Simulation summary

B2PAs in Pmc21, #26, -1.2% isotropic strain within the (001) plane; r²SCAN-L; cell volume per atom: 12.4 A^3/atom
CuAlSe2 in R3m, #160; rVV10; cell volume per atom: 22.9 A^3/atom [lab value: CuAlSe2 (I-42d): volume = 21.54 Å³/atom (diffraction)]